barium hydride iodide (BaHI) (No. 129), +1.12% shear strain between [100] and [001] by GW (G0W0@LDA) -> calculated band gap 3.79 eV
gallium aluminum nitride (Ga₅AlN₆) (No. 157), +4.5% biaxial strain in the (0001) plane, other dimensions held by HSE06@PBE -> calculated band gap 2.79 eV
indium aluminum oxide (InAlO₃) (No. 194) by HSE06@PBE -> calculated band gap 3.75 eV
Cd₂AsCl (No. 156) by B3LYP -> calculated band gap 0.00 eV
intermetallic Ca₂Pb₃Sn₃ (No. 115), -0.75% biaxial strain in the (001) plane by r²SCAN+rVV10 -> calculated band gap 0.00 eV
TiTa5Ru6 (P2/m), -3% biaxial strain in the (010) plane, other dimensions held by DFT-PBE -> calculated band gap 0.00 eV
H3OF, sheet by DFT-HSE06 -> calculated band gap 9.00 eV
GeSi₂N₄ (No. 11) by GFN1-xTB (tight binding) -> calculated band gap 3.69 eV
LiCuO (I4/mmm), +3.38% shear strain between [110] and [001] by DFT-PBE -> calculated band gap 1.48 eV
Ga3SbTe6, sheet by DFT-PBEsol (remark: doubtful: the gap is so narrow that the bands may be crossed or inverted) -> calculated band gap 0.09 eV
vanadium(IV) oxide (VO₂) (No. 74), no spin by DFT-r2SCAN -> calculated band gap 0.00 eV; vs measured: VO2 (phase not stated): band gap = 0.67 eV (semiconducting state, below transition)
Ge5SiN8 (Pm) by PBE+D3(BJ) -> calculated band gap 2.63 eV
rock-salt muriate of potash (No. 225) by optB88-vdW -> calculated band gap 5.19 eV; vs measured: band gap = 8.5 eV
yttrium lutetium oxide (YLuO₃) (No. 161), -1.5% uniaxial strain along [11-20] by DFT-PBE -> calculated band gap 4.62 eV
zinc-blende gallium(III) phosphide (No. 216), -2% uniaxial strain along [110] by DFT-r2SCAN -> calculated band gap 1.65 eV; vs measured: unstrained GaP (F-43m): band gap = 2.2 eV
GeBiSbTe₄, isolated sheet, +0.75% uniaxial strain along a shortest lattice vector by DFT-PBEsol -> calculated band gap 0.78 eV
Al8Se5S3 (P3m1) by DFT (LDA) -> calculated band gap 1.15 eV
monoclinic NiTi by DFT-PBEsol -> calculated band gap 0.00 eV; vs measured: band gap = 0 eV (martensite, metallic, no gap)
ZrSSe (No. 156) by GW (G0W0@PBE) -> calculated band gap 1.07 eV; vs measured: ZrSSe (alloy, P-3m1): band gap = 1.32 eV (optical absorption)
tantalum vanadium silicide (TaVSi₂) (No. 166) by DFT-r2SCAN -> calculated band gap 0.00 eV
cesium barium iodide (CsBaI₃) (No. 62) by MS2 -> calculated band gap 4.16 eV
hawleyite (cadmium(II) sulfide), -0.75% uniaxial strain along [111] by revPBE -> calculated band gap 1.17 eV; vs measured: unstrained CdS (zincblende, F-43m): band gap = 2.53 eV
Cu₃TeS₃Cl (No. 160), +1.6% biaxial strain in the (0001) plane by DFT-HSE06 -> calculated band gap 1.48 eV
rhombohedral LaAlO3 (R-3c), +1.6% uniaxial strain along [1-100] by DFT (LDA) -> calculated band gap 3.51 eV; vs measured: unstrained LaAlO3 (perovskite, R-3c): band gap = 5.6 eV